We ran optB88-vdW on an isolated sheet of TaSSe (on the lattice of MoSSe) and found that its electronic density of states near the Fermi level (within about 0.2 eV) is 0.842 states/eV per atom.
As measured, CuFeO2 (delafossite, rhombohedral, R-3m) has a saturation moment per atom of 1.25 μB (powder, in a saturating field, 8 K, pulsed-field magnetization). When CuFeO2 [P6_3/mmc, hexagonal] (spins up-down-up-down) is calculated with r²SCAN (remark: doubtful: it relaxed to a cell whose proportions differ from the given one's by over 8%), the total magnetic moment per atom is 0.00 μB/atom.
When Cs2InBiBr6 [Fm-3m, cubic] is calculated with optB88-vdW, the theoretical energy gap is 0.95 eV.
We ran SevenNet-0 (machine-learned potential) on Ta8Nb2MnMo [I4/mmm] and found that its ΔE_f is -0.07 eV per atom.
We ran rev-vdW-DF2 on PtSi2O4 [P2_1/c, monoclinic] and found that its hole effective mass (harmonic mean over directions) is 0.633 m_e and its median photon energy of the optical transitions is 5.932 eV.
When GeH3Cl [Cmc2_1, orthorhombic] (at 1 GPa) is calculated with HSE06+D3, the first-shell Ge bond distance (max.) is 1.512 Å and the relative change in volume ΔV/V_0 is -11.00 %.
When In4GeTe3 [I4/mmm, tetragonal] is calculated with HSE06 (remark: doubtful: it includes the strain energy of another functional's geometry), the ΔE_f is -0.18 eV per atom.
We ran PBEsol on Li3PSe4 [I-42m] and found that its hole effective mass (harmonic mean over directions) is 0.915 m_e, its Voigt–Reuss–Hill shear modulus is 8.30 GPa, its Young's modulus (Voigt–Reuss–Hill average) is 22.71 GPa, its single-crystal elastic constant C11 is 40.98 GPa and its single-crystal elastic constant C12 is 23.12 GPa.